Simulation summary

- Pb₄B₂O₁₀S (P2₁/c, monoclinic): r2SCAN meta-GGA cohesive energy 5.04 eV per atom
- LaCuOSe (P4/nmm): HSE06 hybrid DFT theoretical band gap 2.7 eV; vs measured: band gap 2.82 eV (tetragonal, direct)
- Pb2O3 (P21/c): PBE0 formation energy -0.9 eV/atom; vs measured: formation enthalpy -491.7 kJ/mol (298 K)
- A15 IrV₃: HSE06, corrected for spin-orbit coupling formation energy -0.6 eV/atom
- GdSi (Pnma): DFT (PBE) formation energy -0.8 eV/atom
- cubic perovskite CaCsCl₃: vdW-DF3-opt2 volume 31 Å³/atom
- α-BiB3O6 (C2): RPBE, Reuss's bound, as under hydrostatic pressure (remark: it relaxed far from the starting structure) bulk modulus 30 GPa; vs measured: bulk modulus 38 GPa (high-pressure powder XRD)
- PtTe (R-3m): rVV10 lattice constant a 4.049 Å, lattice constant c 20.784 Å; vs measured: a = 3.958, c = 19.819 Å (295 K, powder X-ray diffraction)
- beta-PbO₂ (P4₂/mnm, tetragonal): r2SCAN+rVV10 cohesive energy 3.96 eV per atom; vs measured: cohesive energy 3.3235 eV per atom (tetragonal, 0 K)
- NiLuC₂ (Amm2, orthorhombic): DFT-LDA longitudinal speed of sound 5.98 km/s, transverse speed of sound 3.45 km/s, Debye temperature 510 K; vs measured: NiLuC2 (monoclinic CDW superstructure, Cm): Debye temperature 500 K (single crystal, calorimetric, low temperature specific heat)
- 1T-TiTe₂ (P3̄m1, trigonal): revPBE (remark: it relaxed far from the starting structure) formation energy -0.7 eV/atom; vs measured: formation enthalpy -50.9 kcal/mol, or -0.736 eV/atom
- CuCs₂Cl₄ (Pnma, orthorhombic): HSE06 hybrid DFT theoretical band gap 2.7 eV
- clinopyroxene MgCaSi₂O₆: revTPSS elastic constant C33 260 GPa, elastic constant C44 76.9 GPa, elastic constant C66 72.6 GPa
- NbN (Fm-3m): DFT-LDA lattice constant a 4.356 Å; vs measured: a = 4.37 Å (NaCl type)
- tetragonal WPbO₄: BLYP static dielectric constant 40; vs measured: static permittivity 21.4 (ceramic, microwave frequency)
- KTP-type KTiO₅As: RPBE (remark: of the electrons alone, at long wavelengths) refractive index 1.90, birefringence 0.0827; vs measured: size of the birefringence 0.0863 (at 1064 nm)